formula	space group	case	theory	remark	result	experiment
In3As2Sb (010) surface	#36	d_slab = 11.4 Å	DFT (PBEsol)	-	theoretical smallest valence-to-conduction band gap at the same k-point 0.525 eV	-
CsTiSeS2 (110) surface	#2	d_slab = 3.4 Å	DFT (r2SCAN)	doubtful: the gap is so narrow that the bands may be crossed or inverted	theoretical smallest valence-to-conduction band gap at the same k-point 0.081 eV	-
AgCd2GaS4 (100) surface	#121	d_slab = 8.6 Å	hybrid DFT (HSE06)	-	theoretical smallest valence-to-conduction band gap at the same k-point 2.465 eV	bulk AgCd2GaS4 (orthorhombic, Pmn21): optical gap 2.15 eV (300 K)
PdTeO3	#11	-	r²SCAN+rVV10	-	theoretical smallest valence-to-conduction band gap at the same k-point 1.109 eV	-
ScAgTe2	#10	-	hybrid DFT (HSE06)	-	theoretical smallest valence-to-conduction band gap at the same k-point 1.445 eV	-
SrBe2N2 (100) surface	#140	d_slab = 8.4 Å	HSE12	-	theoretical smallest valence-to-conduction band gap at the same k-point 2.926 eV	-
gamma′-gallium(II) selenide	#166	-	rev-vdW-DF2	-	theoretical smallest valence-to-conduction band gap at the same k-point 0.535 eV	GaSe (ε, P-6m2): smallest direct gap 2.03 eV (single crystal, 300 K, from excitonic lineshape fit to absorption edge, E perpendicular to c, optical absorption)
Li3Ba2NbN4	C2/c	(001) surface, 9.6 Å film	HISS+SOC	-	theoretical smallest valence-to-conduction band gap at the same k-point 2.662 eV	-
Ga2Al3N5	I4/mmm	(001) surface, 10.3 Å film	WC	-	theoretical smallest valence-to-conduction band gap at the same k-point 2.817 eV	Ga2Al3N5 (alloy, P63mc): band gap 5.0 eV (film, 10 K, band-edge photoluminescence peak)
GeSi2 (100) surface	#141	d_slab = 7.8 Å, hydrogen termination	HSE12s	-	theoretical smallest valence-to-conduction band gap at the same k-point 1.848 eV	-
CdHg2Zn2Se5 (100) surface	#119	d_slab = 8.3 Å	DFT-LDA	-	theoretical smallest valence-to-conduction band gap at the same k-point 0.907 eV	-
BaNiO3 (barium nickel trioxide)	#186	(11-20) surface plane, d_slab = 5.6 Å	HSE12	-	theoretical smallest valence-to-conduction band gap at the same k-point 3.488 eV	-
RbLiBr2	Immm	-	DFT (PBEsol)	-	theoretical smallest valence-to-conduction band gap at the same k-point 4.149 eV	-
BaCu2HfSe4 (001) surface	#23	d_slab = 12.7 Å	hybrid DFT (HSE06)	-	theoretical smallest valence-to-conduction band gap at the same k-point 2.696 eV	-
CdHg2Zn2S5 (11-20) surface	#160	d_slab = 4.0 Å	hybrid DFT (HSE06)	-	theoretical smallest valence-to-conduction band gap at the same k-point 2.807 eV	-
NaLiBe2P2 (11-20) surface	#164	d_slab = 5.5 Å	HSEsol	-	theoretical smallest valence-to-conduction band gap at the same k-point 2.248 eV	-
Tl2TiO3	Pnma	(100) surface, 12.6 Å film	hybrid DFT (HSE06)	doubtful: the cells may differ in a second way, such as a distortion that only some of them made, so their differences needn't come from the stated change	theoretical smallest valence-to-conduction band gap at the same k-point 3.344 eV	-
InSeO3F	P21/m	-	HSE03	-	theoretical smallest valence-to-conduction band gap at the same k-point 5.018 eV; reciprocal of the direction-averaged inverse hole effective mass 1.532 mₑ	-
In2GaP2As	I-4m2	(100) surface, 4.1 Å film	HSEsol	-	theoretical smallest valence-to-conduction band gap at the same k-point 1.927 eV	-
P4N6O (010) surface	#58	d_slab = 6.9 Å	hybrid DFT (HSE06)	-	theoretical smallest valence-to-conduction band gap at the same k-point 4.019 eV	-
Cd4HgSeTe4 (100) surface	#44	d_slab = 9.1 Å	rev-vdW-DF2	-	theoretical smallest valence-to-conduction band gap at the same k-point 1.103 eV	-
Y4N2Te3 (010) surface	#12	d_slab = 8.1 Å	HSEsol	-	theoretical smallest valence-to-conduction band gap at the same k-point 1.938 eV	-
Na4InBr5	-	film with its surfaces parallel to the (100) planes, slab thickness ca. 14 Å, Miller indices {310} in the underlying cubic lattice, Li substitution at the outermost Na positions	HISS	-	theoretical smallest valence-to-conduction band gap at the same k-point 3.208 eV	-
LaBiO2Te (100) surface	#107	d_slab = 6.1 Å	DFT (PBEsol)	-	theoretical smallest valence-to-conduction band gap at the same k-point 0.195 eV	-
InGaAs2	-	film with its surfaces parallel to the (110) planes, ~8 Å thick, outermost As replaced by P	DFT (r2SCAN)	-	theoretical smallest valence-to-conduction band gap at the same k-point 1.461 eV	-
half-Heusler LiGaSi (110) surface	-	d_slab = 22.6 Å	HISS	-	theoretical smallest valence-to-conduction band gap at the same k-point 0.554 eV	-
Ra2PdO3 (010) surface	#71	d_slab = 8.2 Å	DFT (r2SCAN)	-	theoretical smallest valence-to-conduction band gap at the same k-point 0.680 eV	-
SnWMoS6	Cm	sheet, 2 layers	mBEEF	-	theoretical smallest valence-to-conduction band gap at the same k-point 0.648 eV	-
AuInTe2 (001) surface	#121	d_slab = 20.7 Å	hybrid DFT (HSE06)	-	theoretical smallest valence-to-conduction band gap at the same k-point 2.068 eV	-
Ca2Hf3O8 (100) surface	#12	d_slab = 5.2 Å	hybrid DFT (HSE06)	-	theoretical smallest valence-to-conduction band gap at the same k-point 4.591 eV	-
SrSnF6	Fm-3m	-	HISS+SOC	-	theoretical smallest valence-to-conduction band gap at the same k-point 9.314 eV	-
SrGe2	R-3m	(11-20) surface, 8.2 Å film	PBEsol+D3(BJ)	doubtful: the gap is so narrow that the bands may be crossed or inverted	theoretical smallest valence-to-conduction band gap at the same k-point 0.076 eV	-